DFT results

Within SevenNet-0 (machine-learned potential), PbSi₃Ge₄ [Amm2, orthorhombic] is found to have a shear modulus (Hill average) of 9.21 GPa, a Young's modulus (Hill average) of 26.05 GPa, a Poisson's ratio (Hill average) of 0.414, a longitudinal speed of sound in a polycrystal of 3.573 km/s, a transverse speed of sound in a polycrystal of 1.370 km/s and an elastic Debye temperature of 159.0 K.
Within PBE, rock-salt SnTe [Fm-3m] is found to have a shear modulus (Hill average) of 29.45 GPa, a Young's modulus (Hill average) of 71.50 GPa, an elastic constant C11 of 117.2 GPa, an elastic constant C12 of 3.88 GPa, an elastic constant C44 of 18.39 GPa and a Poisson's ratio (Hill average) of 0.214. Measurements on it find a shear modulus of 19.7 GPa (ultrasonic pulse echo), a Young's modulus of 51.2 GPa (ultrasonic pulse echo), a C11 of 109.3 GPa (cubic, 293 K), a C12 of 7.5 GPa (298 K), a C44 of 9.69 GPa (298 K) and a Poisson's ratio of 0.267 (isotropic average of measured elastic constants).
C₇Si [P3m1, trigonal] was studied in GFN1-xTB (tight binding), where its shear modulus (Hill average) equals 317.7 GPa, its Young's modulus (Hill average) equals 752.7 GPa, its elastic constant C11 equals 841.5 GPa, its elastic constant C12 equals 143.2 GPa, its elastic constant C13 equals 153.1 GPa and its elastic constant C33 equals 1012 GPa.
Within SevenNet-0 (machine-learned potential), InScGaAlSe6 [R3] is found to have a shear modulus (Hill average) of 16.98 GPa, a Young's modulus (Hill average) of 46.95 GPa, an elastic constant C11 of 95.31 GPa, an elastic constant C12 of 60.96 GPa, an elastic constant C13 of 47.71 GPa and an elastic constant C33 of 96.61 GPa.
Within GFN1-xTB (tight binding), In4As3P [P-43m] is found to have a shear modulus (Hill average) of 12.58 GPa, a Young's modulus (Hill average) of 35.13 GPa, an elastic constant C11 of 68.63 GPa, an elastic constant C12 of 50.30 GPa, an elastic constant C44 of 15.56 GPa and a Poisson's ratio (Hill average) of 0.396.
Within PET-MAD-S 1.6 (machine-learned potential), CdGeCS [Pmm2, orthorhombic] is found to have a shear modulus (Hill average) of 38.60 GPa, a Young's modulus (Hill average) of 101.6 GPa, a Poisson's ratio (Hill average) of 0.316, a longitudinal speed of sound in a polycrystal of 5.199 km/s, a transverse speed of sound in a polycrystal of 2.696 km/s and an elastic Debye temperature of 343.4 K.
Within LDA, Al₃P₂As [P3m1, trigonal] is found to have a shear modulus (Hill average) of 45.13 GPa, a Young's modulus (Hill average) of 115.1 GPa, an elastic constant C11 of 154.2 GPa, an elastic constant C12 of 55.39 GPa and an elastic constant C13 of 45.79 GPa.
GeZrO₄ [Cmmm, orthorhombic] was studied in rigid-ion Morse (force field), where its shear modulus (Hill average) equals 135.2 GPa, its Young's modulus (Hill average) equals 348.5 GPa and its energy relative to the P-4m2 structure equals -398.4 meV/atom.